Computed values

PbSn4S5 in I4/mmm; r2SCAN; density: 5.580 g/cm³; mean distance to the nearest neighbour: 2.809 Å; lattice constant a: 4.133 Å; lattice constant c: 29.36 Å; mean distance from the S site to its 6 nearest neighbours: 2.927 Å; vs experiment: PbSn4S5 (montesite): density 5.66 g/cm³ (natural, massive; species status uncertain)
C15 TaCo2 in Fd-3m, No. 227; LDA; largest spin moment on one atom: 0.142 μB
CoCuAl5 in Cm, No. 8, -1.2% uniaxial strain along [010]; r2SCAN; density of states within about 0.2 eV of the Fermi level: 0.322 states/eV per atom; energy relative to the unstrained cell: 1.555 meV/atom; uniaxial stress, positive in tension: -2.844 GPa
α-Cd3TeO6, +3% biaxial strain in the (010) plane, other dimensions held; PBEsol; energy relative to the unstrained cell: 17.56 meV/atom; mean in-plane stress, positive in tension: 7.173 GPa
C3Si5 in P3m1, No. 156; LAK; volume: 11.4 Å³/atom
Cd3HgZn2S6 in Cm, No. 8; Stillinger-Weber (force field); volume: 23.1 Å³/atom
spinel MgRh2O4 in Fd-3m, -3% uniaxial strain along [001], other dimensions held; PBEsol; energy relative to the unstrained cell: 7.743 meV/atom; uniaxial stress, positive in tension: -6.963 GPa
Li2MnTa3O8 in R3m; PBE; volume: 11.7 Å³/atom
EuGeN2 in P3m1, No. 156; r2SCAN; net magnetic moment: 1.68 μB/atom
olivine-type LiCdPO4, -1.5% uniaxial strain along [100]; PBEsol (remark: doubtful); hole mass (harmonic mean over directions): 2.401 m_e
Ba3Al2Pb2 in Immm, No. 71; vdW-DF-C09; volume: 35.5 Å³/atom
MgCdZnO3 in P3m1, No. 156, -2% biaxial strain in the (11-20) plane; r2SCAN; volume: 10.5 Å³/atom
AgCd in P4/mmm, No. 123; LDA; theoretical band gap: 0.00 eV; vs experiment: AgCd (Pm-3m): band gap 0 eV (metallic, no gap)
Sn2SbNbO6 in Amm2, No. 38; rev-vdW-DF2; formation energy: -1.83 eV/atom
In2PbHfO4 in P-3m1, No. 164; RPBE (remark: doubtful: it includes the strain energy of another functional's geometry); formation energy: -1.53 eV/atom
cubic SrHfO3 in Pm-3m, No. 221; PBEsol; volume: 13.8 Å³/atom
RuRh in R-3m, No. 166; SCAN; density of states within about 0.2 eV of the Fermi level: 0.921 states/eV per atom; mean Fermi velocity: 6.576 10⁵ m/s
CdBr2, 2D sheet; PET-OMat-S (machine-learned potential); mean in-plane Young's modulus of the sheet: 21.55 N/m
SiC in P6_3/mmc, No. 194; r2SCAN; density of states within about 0.2 eV of the Fermi level: 0.072 states/eV per atom; energy relative to the P3m1 structure: 860.5 meV/atom
TaSe2, sheet; optB88-vdW; density of states within about 0.2 eV of the Fermi level: 0.622 states/eV per atom
CdSnO3 in R32; PBE+D3; formation energy: -1.45 eV/atom
WTe2, sheet, +3% biaxial strain in its plane; PBEsol; electron affinity: 3.98 eV
chalcopyrite CuAlSe2; GLLB-SC; theoretical smallest direct gap: 2.517 eV; vs experiment: band gap 2.7 eV (chalcopyrite, 298 K)
Bi5PSe3Te3 in P3m1, No. 156; rVV10; bulk modulus: 39 GPa
Bi2STe2 in R3m, No. 160; HSE06@PBE; theoretical band gap: 0.94 eV; vs experiment: Bi2STe2 (R-3m): band gap 0.22 eV (polycrystal, from the Seebeck coefficient against temperature)
ZrO2 in P4_2/nmc, No. 137, -3.6% biaxial strain in the (110) plane, other dimensions held; HSE06@PBE; theoretical band gap: 5.92 eV; vs experiment: unstrained ZrO2 (tetragonal, P42/nmc): band gap 5.8 eV
Pb2BiTaO6 in Amm2, No. 38; r2SCAN; theoretical smallest direct gap: 2.114 eV
Ga2B3N4As in R3m, -1.2% biaxial strain in the (0001) plane; PBE+D3(BJ); density of states within about 0.2 eV of the Fermi level: 0.135 states/eV per atom; energy relative to the unstrained cell: 4.891 meV/atom; mean in-plane stress, positive in tension: -6.783 GPa
ordered Mg0.5Hg0.5Se in P3m1, No. 156, -2.25% uniaxial strain along [1-100]; PBEsol; mean transverse strain: 0.829 %
ZrCuSiAs-type LaMnAsO in P4/nmm, No. 129, at 4 GPa; PBEsol; theoretical smallest direct gap: 0.230 eV; vs experiment: LaMnAsO (ZrCuSiAs type, P4/nmm) at ambient pressure: band gap 1.1 eV (approximate value)
C40 TaSi2 in P6222; PW91 (remark: doubtful: it includes the strain energy of another functional's geometry); formation energy: -0.42 eV/atom; vs experiment: formation enthalpy -28 kcal/mol, or -0.405 eV/atom (approximate value)
fluorite-type Al2Cu; BLYP; density of states within about 0.2 eV of the Fermi level: 0.301 states/eV per atom; mean Fermi velocity: 11.14 10⁵ m/s